First-principles data

With ωB97X-D3(BJ), we obtain for gaseous ZrOI⁺ (singlet, cation of: iodooxozirconium) a Zr-O distance of 1.683 Å, a Zr-I distance of 2.604 Å and a I-Zr-O angle of 108 degrees.
Calculations on the sixth transition state in the aqueous oxidation of the In-P bond of In(OH)2(H2O)-PH2 (a cluster model of InP) by H2O2 (3 further explicit waters, etchant at 1 mol/L, multistep oxidation; at this point: In-P breaks) with ωB97M-V/SMD//B3LYP-D4 yield a In-P Wiberg bond order (bond to the leaving group) of 0.09, an intrinsic atomic orbital charge on the central In of 1.60 e and an intrinsic atomic orbital charge on the leaving P of 0.57 e.
With harmonic transition-state theory on r2SCAN+rVV10//rev-vdW-DF2, we obtain for the reaction ZrI4* → ZrI3* + I* on Si-terminated ZrSi2(021) (axes c < a < b) (remark: the same calculation in rev-vdW-DF2 missed its lab check on barriers) a log10 of the forward rate constant in s⁻¹ (200 °C) of 11.7, a log10 of the forward rate constant in s⁻¹ (300 °C) of 11.8, a log10 of the forward rate constant in s⁻¹ (400 °C) of 11.9, a log10 of the backward rate constant in s⁻¹ (300 °C, per site at unit coverages) of 3.8 and a log10 of the reaction probability per collision from the gas (300 °C) of 0.0.
With PBEsol on r2SCAN+rVV10 geometries, we obtain for SrTiO₃ (perovskite, 4 f.u. cell, 1 La in place of Sr, 1 Al in place of Ti) ((001) thin film with +2% in-plane biaxial strain, most stable arrangement tested, P1 phase, a ≤ b in pseudocubic notation) (remark: not checked against measurements; for one orientation of the dopants) a mean Born effective charge of Ti along a of 6.22 e, a mean Born effective charge of Ti along b of 6.23 e, a mean Born effective charge of Ti along c of 6.63 e, a mean Born effective charge of Al along a of 3.91 e, a mean Born effective charge of Al along b of 3.93 e and a mean Born effective charge of Al along c of 3.98 e.
With optB88-vdW//rev-vdW-DF2, we obtain for HCl adsorbed on the Cl-precovered (8.5 nm⁻²), Co/Si-terminated CoSi(100) surface (lateral cell area: 1.17 nm²) (remark: the same calculation in rev-vdW-DF2 missed its lab check on clean surfaces; the surface itself rearranges) an adsorption energy (negative if bound) of -0.27 eV.
With rev-vdW-DF2, we obtain for a 5-layer stack of WSe2 in AbA BcB CaC AcA CbC stacking (sites lettered from the bottom, anions in capitals) (remark: not checked against measurements) a valence band maximum relative to the vacuum above of -5.151 eV and a conduction band minimum relative to the vacuum above of -4.111 eV.
Calculations on the reaction O-H* + HfCp2Me2 → O-Hf(C5H5)2Me* + CH4 (HfCp2Me2 = bis(cyclopentadienyl)dimethylhafnium) at a full inhibitor layer of bis(dimethylamino)dimethylsilane (bound by SiMe2(NMe2)2 + H* → SiC4H12N* + C2H7N; 2.1 per nm²), less one molecule per cell, on amorphous SiO₂ with 4.1×10¹⁴ OH/cm² (supercell area 1.45 nm², p_gas = 10 Pa) with transition-state theory on ωB97M-V//r2SCAN+rVV10 (remark: not checked against measurements; one patch of a glass that a learned potential made; the reference layer relaxed to a lower form; the slab has a lower form; with estimated vibrations) yield a Arrhenius activation energy of the reaction from the adsorbed state (250 °C) of 0.81 eV, a log10 of the rate constant of the reaction from the adsorbed state in s⁻¹ (250 °C) of 4.5, a log10 of the reverse rate constant in s⁻¹ (250 °C) of -10.6, a Arrhenius activation energy of desorption of the gaseous product (250 °C) of 0.01 eV, a log10 of the rate constant of desorption of the gaseous product in s⁻¹ (250 °C) of 12.5 and a log10 of the reaction probability per collision (250 °C) of -5.1.
Calculations on Ir_C in 3C-SiC (net charge +1 e) with DFT (r2SCAN) yield an on-site force constant of Ir (in any direction) of 29.9 eV/Å².
With HISS, we obtain for O interstitial in amorphous InGaZnO₄ (at a site where it rests at charge 0 as a peroxide ion, with O bonded to In at 2.22 Å, and O bonded to Ga at 1.92 Å, Ga at 2.08 Å, In at 2.39 Å) (remark: a learned potential made the glass; not checked against measurements, and a related check on crystals missed; a single hole may be bound too weakly; one site in one model; includes a lasting rearrangement of the glass) a transition level below conduction band (0/-1) of 1.51 eV, a transition level below conduction band (-1/-2) of 1.75 eV, a transition level above valence band (0/-1) of 2.05 eV and a transition level above valence band (-1/-2) of 1.80 eV.
With rev-vdW-DF2, we obtain for BOH adsorbed on Ru(0001) (remark: this method missed its lab check) a formation energy (against BH3(g), H2O(g) and H2(g)) of -2.73 eV.
With RPBE on rescaled r2SCAN geometries, we obtain for a freestanding 0.92-nm-thick (111)-oriented thin film of CoSi₂ (space group Fm3̄m, cubic) (atomic layers: 9, termination: Si on Co (both surfaces), as-cut outer layer spacing: 0.77 Å) (remark: this method missed its lab check on elements' work functions) a work function of 5.10 eV.
With DFT (r2SCAN), we obtain for an O atom (bonded to 2 In, 1 Ga and 1 Zn; to 2 In and 1 Ga without the defect; 2.76 Å from the defect) at an O vacancy (charge 0; the missing O was bonded to 3 In and 1 Zn; nearest metals In at 1.8 Å, Zn at 1.8 Å, In at 2.5 Å, In at 3.1 Å and Zn at 3.6 Å) in amorphous In-Ga-Zn oxide (In:Ga:Zn = 4:2:3) (remark: such values missed their lab check; a learned potential made the glass) a quadrupole coupling C_Q of ¹⁷O of 2.86 MHz and a field-gradient asymmetry η of 0.52.
Calculations on Sb_Ga in cubic GaAs (charge +2, defect conc. 1E20 cm-3, w/o free-carrier scattering) with r2SCAN + T-matrix and Boltzmann transport (remark: this method missed its lab check on dopants that give free carriers; the defect's scattering is probably a little low; the change in the bonds probably reaches beyond the atoms calculated) yield a mean phonon-defect scattering rate (0.5 THz) of 0.012 ns⁻¹, a mean phonon-defect scattering rate (1 THz) of 0.25 ns⁻¹, a mean phonon-defect scattering rate (1.5 THz) of 2.0 ns⁻¹, a mean phonon-defect scattering rate (2 THz) of 18 ns⁻¹, a mean phonon-defect scattering rate (3 THz) of 22 ns⁻¹ and a mean phonon-defect scattering rate (4 THz) of 9.5 ns⁻¹.
With PBE0-D3(BJ), we obtain for the gas-phase reaction La(NEt2)3 + H2O → La(NEt2)2(OH) + HNEt2 (remark: not checked against measurements) a reaction enthalpy at 298 K of -67.5 kJ/mol and a reaction entropy at 298 K and 1 bar of 50 J/(mol K).
With DFT (r2SCAN), we obtain for β-Ga₂O₃:Zr (C2/m, [Zr] = 9.5×10²⁰ cm⁻³, on 2.5% of Ga sites) (periodic supercell, dopant charge state q = 0, site next to 6 O, undoped r2SCAN cell parameters, SOC not included) (remark: not checked against measurements) a calculated band gap of the undoped host of 2.964 eV.
Calculations on Cl loss from PdOCl⁺ to give PdO⁺ in the gas phase with ωB97M-V//ωB97X-D3(BJ) (remark: not checked against measurements; spin-contaminated) yield a dissociation energy at 0 K of 1.15 eV.
With HSE06 on r2SCAN geometries, we obtain for a single extra Ru atom in B- and P-containing silicate glass (BPSG) with 3 B and 2 P per 14 Si (charge +1, Fermi level at the gap centre, ⟨lowest-energy site⟩ averaged over the simulation cells) (remark: not checked against measurements; the glass is a bond-switching model) a solution energy (against a free Ru atom) of -2.23 eV.
With DFT (PBEsol), we obtain for the band of the Si-H stretch of SiH bonded to three Si (one mode per cell) at the reacting site after the step SiH3* → SiH* + H2(g) (at two bonded surface atoms (Si-SiH3 and Si-H)) on otherwise H-saturated Si(110) surface (A_cell = 1.3 nm²) (remark: not checked against measurements; the product may have lower forms) an infrared intensity (per cell, field normal to the surface) of 4.1 km/mol.
With r2SCAN+rVV10, we obtain for a free-standing (010) slab of monoclinic (P21/c) HfO₂ with 6 cation layers (each surface carrying 2 added HF per 26 Å²) (remark: not checked against measurements) a spacing between cation layers 1 and 2 (counted from the surface, mean of both faces) of 2.591 Å, a spacing between cation layers 2 and 3 (counted from the surface, mean of both faces) of 2.594 Å and a spacing between cation layers 3 and 4 (counted from the surface, mean of both faces) of 2.590 Å.
With hybrid DFT (HSE06), we obtain for O_ads on free-standing monolayer penta-PdSe₂ (remark: such values missed their lab check) a transition level above valence band (0/-1) of 2.45 eV, a transition level below conduction band (0/-1) of -0.24 eV and a transition level relative to the vacuum level (0/-1) of -3.53 eV.
Calculations on gaseous Ru(C4H6)(CO)2 (name: (butadiene)dicarbonylruthenium) with ωB97M-V without VV10//ωB97X-D3(BJ) yield a dipole moment of 2.34 D.
Calculations on the reaction AlBrI* → AlI* + Br* on Al-terminated Al3Ti(110) with harmonic transition-state theory on RPBE//rev-vdW-DF2 yield a log10 of the forward rate constant in s⁻¹ (200 °C) of 9.1, a log10 of the forward rate constant in s⁻¹ (300 °C) of 9.7, a log10 of the forward rate constant in s⁻¹ (400 °C) of 10.1 and a log10 of the backward rate constant in s⁻¹ (300 °C, per site at unit coverages) of 11.7.
Calculations on Ca3Ti2O7 (space group Cmc21) with DD-PBE0 on r2SCAN+rVV10 geometries yield a calculated band gap of 4.23 eV. Experimentally, it has a band gap of 3.94 eV (single crystal, 300 K, optical absorption).
With DFT (PBEsol), we obtain for an ordered alloy with Sc substituting for 1 of 4 Ga atoms in GaN (space group P6₃mc, hexagonal) (wurtzite, charge-neutral Ga₃ScN₄ supercell, space group P3m1, Sc occupying entire (0001) planes) a mean lattice constant a (of the host's cell) of 3.255 Å and a mean lattice constant c (of the host's cell) of 5.271 Å.